Simulation summary

## BaCuAlSi2 [I-4m2]
DFT-LDA results
lowest optical phonon frequency at Γ (imaginary shown as negative): 37.69 1/cm

## NaCu3TiS4 [P-43m]
PET-OMat-S (machine-learned potential) results
ΔH_f: -0.81 eV atom⁻¹

## Al2STe2 [Imm2]
DFT (r2SCAN) results
volume: 29.6 Å³/atom

## niobium pentoxide (Nb2O5) [C2/m], -0.8% [100] uniaxial strain
DFT (r2SCAN) results
volume: 17.2 Å³/atom
experiment: unstrained Nb2O5 (C2/m): volume = 14.64 Å³/atom (diffraction)

## VCr2SiC4 [P3m1]
MACE-MPA-0 (machine-learned potential) results
bulk modulus: 159 GPa

## Nb5VMo2 [C2], -3% uniaxial strain along [100]
r2SCAN+rVV10 results
computed bandgap: 0.00 eV

## InGa2Al3Sb6 [P3m1], at 4 GPa
HSEsol results
computed bandgap: 1.01 eV

## Ca3CdO4 [Pmmm], under biaxial strain of -0.5% in the (001) plane
hybrid DFT (HSE06) results
computed direct gap E_g,dir: 4.262 eV

## tetradymite-type Sb2SeTe2 [R-3m]
PET-OMAD-S+D3(BJ) (machine-learned potential) results
lowest optical phonon frequency at Γ (imaginary shown as negative): 53.28 1/cm

## HfRu2Cd [P4/mmm]
rSCAN results
net magnetic moment μ: 0.19 μB per atom

## YIn2ScO6 [P1], lattice parameters set to La2YScO6 values
DFT (r2SCAN) results
remark: without LO-TO splitting
ω_max(Γ): 527 1/cm

## Y2ScNa3O6 [C2/m]
DFT (PBEsol) results
remark: doubtful
conduction-band effective mass: 1.01 m_0